## Mo₃Pd (Pm-3n)
DFT (PBEsol) results
volume: 15.1 Å³ per atom

## Au₂AgZn (R-3m)
r²SCAN+D3(BJ) results
volume: 16.3 Å³ per atom

## MgAl2S4 (R-3m)
PET-MAD-S 1.6+D3(BJ) (machine-learned potential) results
volume: 20.3 Å³ per atom
observed: MgAl2S4 (Pnma): volume = 19.10 Å³/atom (diffraction)

## Ca3GeF2 (Cmcm)
MS1 results
volume: 22.1 Å³ per atom

## PrAuSi (P6₃mc)
r2SCAN meta-GGA results
volume: 22.5 Å³ per atom

## Cs₃AgO₂ (Ibam)
MACE-MPA-0 (machine-learned potential) results
volume: 31.3 Å³ per atom

## IBr (Cmcm)
PET-OMat-S+D3(BJ) (machine-learned potential) results
remark: doubtful: it relaxed to a cell whose proportions differ from the given one's by over 8%
volume: 36.2 Å³ per atom

## aluminium antimonide (AlSb) (P6₃/mmc), -1% biaxial strain parallel to (0001)
rMS-RPBEl results
volume: 23.4 Å³ per atom
observed: unstrained AlSb (F-43m): volume = 28.86 Å³/atom (diffraction)